First-principles data

Formula; Space group; System; Method; Remark; Result; measured
Ru4RhAl5; P4/m; -; DFT (r2SCAN); -; formation energy -0.8 eV/atom; -
ZrAuCd4; P6/mmm; at the lattice parameters of ZrAuZn4; DFT (r2SCAN); -; density of states within about 0.2 eV of the Fermi level 0.376 states/eV per atom; -
CsAlSe3; Cc; +1.6% (001) biaxial strain, out-of-plane dimension fixed; B3LYP; -; theoretical smallest direct gap 3.169 eV; -
RbK3Na2As2; P3m1; -3% uniaxial strain along [11-20], other dimensions held; PET-OMat-S (machine-learned potential); -; "energy relative to the unstrained cell 3.156 meV/atom; uniaxial stress, positive in tension -1.005 GPa"; -
GaAlB2P4; Cm; -; DFT (r2SCAN); without LO-TO splitting; highest zone-center phonon 710 cm-1; -
BaCrNiAs2; I-4m2; at 8 GPa; DFT (r2SCAN); doubtful; change in volume -9.406 %; -
Li2CoSnS4; I-42m; -; DFT (r2SCAN); -; formation energy -0.9 eV/atom; -
MgCdMn4Te6; P3m1; -; SevenNet-0 (machine-learned potential); not the ground state; "shear modulus (Hill average) 8.08 GPa; Young's modulus (Hill average) 22.56 GPa; elastic constant C11 47.03 GPa; elastic constant C12 30.60 GPa; elastic constant C13 29.08 GPa; elastic constant C33 53.64 GPa"; -
FrK2F3; P-3m1; [0001] axis strained uniaxially by +2.4%; PBEsol+SOC; -; theoretical band gap 5.0 eV; -
cubic spinel MgV2O4; -; +2% (001) biaxial strain; hybrid DFT (HSE06); not the ground state; largest spin moment on one atom 1.866 μB; MgV2O4 (Fd-3m): ordered moment 0.47 μB (for V, the component along c, at a low temperature, by neutron diffraction, on a single crystal)
CaC2N2Se2; C2/c; under uniaxial strain of +3.6% in the [010] direction, other dimensions fixed; HSE06+BSE; -; "binding energy of the lowest direct exciton 1.069 eV; refractive index at 589 nm with excitons 2.165"; -
Pt2Mo-type VNi2; Immm; [001] axis strained uniaxially by +2%; hybrid DFT (HSE06); -; theoretical band gap 0.0 eV; -
BeAg2TiS4; I-42m; -2% uniaxial strain along [100]; DFT (LDA); -; theoretical band gap 0.8 eV; -
Na2CdBr4; Cmmm; -; DFT (r2SCAN); -; "lowest optical phonon at the zone centre (negative if imaginary) 52.48 cm⁻¹; mean electronic relative permittivity 2.995; long-wavelength refractive index (mean over directions) 1.731"; -
MgZnSe2; Pmma; -; PET-MAD-S 1.6 (machine-learned potential); -; "lowest optical phonon at the zone centre (negative if imaginary) 35.72 cm⁻¹; mean lattice thermal conductivity at 300 K 3.683 W/(m K); mean lattice thermal conductivity at 300 K with a single isotope of each element 3.766 W/(m K)"; -
Ti2PdSb3; P-4m2; -; DFT (r2SCAN); -; density of states within about 0.2 eV of the Fermi level 0.631 states/eV per atom; -
Sr3Cr2O6; I4/mmm; -; DFT (PBEsol); -; lowest optical phonon at the zone centre (negative if imaginary) 89.37 cm⁻¹; -
MoPd4; I4/m; +2% (001) biaxial strain; LDA (VWN); -; density of states within about 0.2 eV of the Fermi level 0.815 states/eV per atom; -
Ni3ZnSi2; P6/mmm; -; DFT (r2SCAN); -; "resistivity from phonons at 300 K (in the basal plane) 40.11 μΩ cm; resistivity from phonons at 300 K (along c) 6.888 μΩ cm; electron-phonon coupling constant λ 0.314; electrons' mean free path at 300 K 7.348 nm"; -
Be2Zn3S3Se2; R3m; -; DFT (r2SCAN); -; formation energy -1.0 eV/atom; -
Sc3Te2Se; P-3m1; -; MACE-MPA-0 (machine-learned potential); -; volume 24 Å³/atom; -
Li7TaO6; R3; -0.75% (11-20) biaxial strain; DFT (PBEsol); -; "lowest optical phonon at the zone centre (negative if imaginary) 178.6 cm⁻¹; mean electronic relative permittivity 3.483; long-wavelength refractive index (mean over directions) 1.866"; -
CsRbLi4BiSb; Pmm2; at 4 GPa; GW (G0W0@HSE06); -; theoretical smallest direct gap 1.938 eV; -
Ti2GeSi; Amm2; -; DFT (PBEsol); -; "density of states within about 0.4 eV of the Fermi level 0.685 states/eV per atom; shear modulus (Hill average) 46.65 GPa; Young's modulus (Hill average) 123.5 GPa; highest zone-centre vibration of the computed cell 409.1 cm⁻¹; Poisson's ratio (Hill average) 0.324; longitudinal speed of sound in a polycrystal 6.097 km/s"; -
AgZn2I5; P1; under 3 GPa pressure; r2SCAN+D3(BJ)-ATM; -; volume 31 Å³/atom; -
Hf2PtS5Se; P3m1; under uniaxial strain of +2% in the [1-100] direction, other dimensions fixed; rVV10; -; "energy relative to the unstrained cell 3.958 meV/atom; uniaxial stress, positive in tension 2.829 GPa"; -
ScZrSi2As2; P4mm; -; PET-MAD-S 1.6 (machine-learned potential); -; lowest optical phonon at the zone centre (negative if imaginary) 80.82 cm⁻¹; -
cubic cadmium telluride; -; -; RS-DDH; -; theoretical smallest direct gap 1.480 eV; band gap 1.44 eV (cubic, direct)
potassium auride; P-6m2; -; DD-r2SCANH; -; theoretical smallest direct gap 3.592 eV; -
1T-hafnium disulphide; -; -; rev-vdW-DF2; -; "mean lattice thermal conductivity at 300 K 11.93 W/(m K); lattice thermal conductivity across the c axis at 300 K 16.29 W/(m K); lattice thermal conductivity along the c axis at 300 K 3.210 W/(m K); mean lattice thermal conductivity at 300 K with a single isotope of each element 12.02 W/(m K)"; -
K2NaLiSe2; P-4m2; -; evGW0@r2SCAN; -; theoretical band gap 4.2 eV; -
SrAu3Ag2; P6/mmm; -; DFT (r2SCAN); -; formation energy -0.4 eV/atom; -